Calculated properties

At the r²SCAN+D4 level, WTe2 (P21/m) shows a cell volume per atom of 27 Å³/atom.

According to r²SCAN0, lithium trifluoroberyllate (LiBeF3) (No. 167) has a cell volume per atom of 9 Å³/atom.

At the HSEsol level, Al2Te2Se (No. 44) shows a cell volume per atom of 29 Å³/atom.

At the PBE level, MnPtBe2 (Fm-3m) shows a cell volume per atom of 11 Å³/atom.

At the PBE level, Li2MoO4 (Fd-3m) shows a cell volume per atom of 11 Å³/atom. In the lab, Li2MoO4 (R-3) shows a volume of 13.49 Å³/atom (150 K, diffraction).

According to r2SCAN, Co3Fe3Ta2 (No. 115) has a cell volume per atom of 13 Å³/atom.

According to PBE, FeNbAs (No. 189) (NM calculation) has a cell volume per atom of 14 Å³/atom.

At the r2SCAN level, Mo2V3Fe3O18 (No. 11) shows a cell volume per atom of 19 Å³/atom.

According to r2SCAN, MoNbCo2O8 (No. 1) has a cell volume per atom of 12 Å³/atom.

According to r2SCAN, CdKAs (No. 129) has a cell volume per atom of 28 Å³/atom.

According to r2SCAN, BaS2O7 (P-1) has a cell volume per atom of 18 Å³/atom.

According to r²SCAN+rVV10, vacancy-ordered double perovskite K2TiCl6 (Fm-3m) has a cell volume per atom of 25 Å³/atom. As measured, it has a volume of 26.08 Å³/atom (diffraction).